DFT results

We ran r²SCAN+rVV10 on the (105) TaMo<sub>2</sub> surface (I4/mmm) and found that its work function is 4.3 eV. We ran r²SCAN+rVV10 on the (110) Mo surface (Im-3m) and found that its work function is 4.7 eV. Experimentally, the (110) surface of Mo (Im-3m) has a work function of 4.95 eV ((110) face).